Calculated properties

According to GGA-PBEsol, KBe$_2$BO$_3$F$_2$ (R32, rhombohedral) (remark: without LO-TO splitting) has a highest-frequency Γ mode without LO–TO splitting of 1298 cm-1. According to GFN1-xTB (tight binding), VSi5C6 (P-4m2) (remark: without LO-TO splitting) has a highest-frequency Γ mode without LO–TO splitting of 788 cm-1. According to r²SCAN, SnSi3Ge4 (P-4m2) (+1.6% uniaxial strain along [001]) (remark: without LO-TO splitting) has a highest-frequency Γ mode without LO–TO splitting of 397 cm-1. At the r²SCAN level, Si$_3$As$_4$ (P31c, trigonal) (remark: without LO-TO splitting) shows a highest-frequency Γ mode without LO–TO splitting of 433 cm-1. At the GGA-PBEsol level, β-NiZn (Pm-3m, cubic) (remark: without LO-TO splitting) shows a highest-frequency Γ mode without LO–TO splitting of 253 cm-1. At the GGA-PBEsol level, ordered Sn$_{0.25}$Ge$_{0.75}$ (P-3m1, trigonal) (+1.6% biaxial strain in the (0001) plane, other dimensions held) (remark: without LO-TO splitting) shows a highest-frequency Γ mode without LO–TO splitting of 261 cm-1. According to GGA-PBEsol, ordered Cd$_{0.5}$Hg$_{0.5}$S (P-4m2, tetragonal) (-2.25% biaxial strain in the (001) plane) (remark: without LO-TO splitting) has a highest-frequency Γ mode without LO–TO splitting of 288 cm-1. At the GGA-PBE level, Cu$_3$TeS$_3$Cl (R3m, rhombohedral) (+0.8% biaxial strain in the (0001) plane) (remark: without LO-TO splitting) shows a highest-frequency Γ mode without LO–TO splitting of 327 cm-1. In the lab, unstrained Cu3TeS3Cl (R3m) shows a highest zone-centre phonon of 359 cm⁻¹ (powder, Raman).